Calculations on open-framework Si (Si24) with SevenNet-l3i5 (machine-learned potential) yield a cell volume per atom of 22.0 Å3/atom. When Si (Fd-3m) is measured, the volume is 20.02 Å³/atom (diffraction).

Calculations on ZrMoS4 (Pmmn) with PBE+D3(BJ) yield a cell volume per atom of 19.0 Å3/atom.

With RPBE, we obtain for trigonal BeSeTeZn (P3m1, no. 156) a cell volume per atom of 24.5 Å3/atom.

With PBE, we obtain for monoclinic HfN7NbTaZr4 (Cm, no. 8) a cell volume per atom of 11.7 Å3/atom.

With PET-MAD-S 1.6 (machine-learned potential), we obtain for TiZrO4 (Pc) a cell volume per atom of 11.0 Å3/atom.

With PBE, we obtain for monoclinic LuMg2Y3 (C2, no. 5) a cell volume per atom of 29.3 Å3/atom.

With PBE, we obtain for monoclinic FeGeNiSi (P21, no. 4) a cell volume per atom of 12.0 Å3/atom.

Calculations on ZrO2 (Pca21) with MACE-MPA-0 (machine-learned potential) yield a cell volume per atom of 11.8 Å3/atom. Measurements on it find a volume of 11.28 Å³/atom (diffraction).

Calculations on hexagonal Fe6Ge6Hf (P6/mmm, no. 191) with SevenNet-0 (machine-learned potential) (remark: not the ground state) yield a cell volume per atom of 13.8 Å3/atom. In the lab, it shows a volume of 13.47 Å³/atom (diffraction).

Calculations on In5GaAs2P4 (P1) with PBEsol yield a cell volume per atom of 25.3 Å3/atom.

Calculations on tetragonal Ag2Cu2Ni8SbSn3 (I4/mmm, no. 139) with PET-OMat-S (machine-learned potential) yield a cell volume per atom of 14.0 Å3/atom.

Calculations on monoclinic O8Si3Sn (C2, no. 5) with rigid-ion Morse (force field) yield a cell volume per atom of 14.8 Å3/atom.

Calculations on monoclinic Ge4Sn (C2/m, no. 12) with MACE-MPA-0 (machine-learned potential) yield a cell volume per atom of 25.6 Å3/atom.

Calculations on rock-salt ZnO (Fm-3m) with MACE-MPA-0+D3(BJ) (machine-learned potential) yield a cell volume per atom of 10.0 Å3/atom. As measured, ZnO (P63mc) has a volume of 11.90 Å³/atom (293 K, diffraction).

With r2SCAN, we obtain for In5PAs4 (R3m) a cell volume per atom of 27.9 Å3/atom.

Calculations on Pb2GeSiO8 (Pmmm) with PBEsol yield a cell volume per atom of 11.5 Å3/atom.

With r2SCAN, we obtain for cubic Ge4SiSn3 (P-43m, no. 215) a cell volume per atom of 26.7 Å3/atom.

With PBEsol, we obtain for MnP-type NiSi (Pnma) a cell volume per atom of 11.8 Å3/atom. When it is measured, the volume is 12.15 Å³/atom (diffraction).

Calculations on orthorhombic NNb2Si (Amm2, no. 38) with PBE yield a cell volume per atom of 14.2 Å3/atom.

Calculations on orthorhombic Mo2W (Fmmm, no. 69) with PBE yield a cell volume per atom of 15.9 Å3/atom.

Calculations on orthorhombic AsMg2Na2Sb (Pmma, no. 51) with PET-MAD-S 1.6 (machine-learned potential) yield a cell volume per atom of 25.0 Å3/atom.

Calculations on tetragonal LuNbO8Si2 (I-4m2, no. 119) with PBE yield a cell volume per atom of 11.1 Å3/atom.

Calculations on rhombohedral BInP2 (R3m, no. 160) with MACE-MPA-0 (machine-learned potential) yield a cell volume per atom of 18.3 Å3/atom.

Calculations on orthorhombic ClFK2 (Pma2, no. 28) with PBE+D3(BJ) yield a cell volume per atom of 26.7 Å3/atom.

Calculations on HfZr2Ti3N6 (C2/m) with SevenNet-0 (machine-learned potential) yield a cell volume per atom of 10.9 Å3/atom.

With PET-MAD-S 1.6 (machine-learned potential), we obtain for trigonal N3Sc2Y (P-3m1, no. 164) a cell volume per atom of 12.4 Å3/atom.

With r2SCAN, we obtain for orthorhombic Cd3Se2Te (Cmc21, no. 36) a cell volume per atom of 30.9 Å3/atom.

With LDA, we obtain for AgBiAsCl (R3m) a cell volume per atom of 23.3 Å3/atom.

With PBE+D3(BJ), we obtain for triclinic S2Se4Sn3 (P-1, no. 2) a cell volume per atom of 24.6 Å3/atom.

With r2SCAN, we obtain for orthorhombic Ge3Si (Imm2, no. 44) a cell volume per atom of 22.0 Å3/atom.

Calculations on argutite (GeO2) with PBE yield a cell volume per atom of 9.8 Å3/atom. When it is measured, the volume is 9.20 Å³/atom (diffraction).

With rigid-ion Morse (force field), we obtain for orthorhombic GeO8SiSn2 (Imm2, no. 44) a cell volume per atom of 10.4 Å3/atom.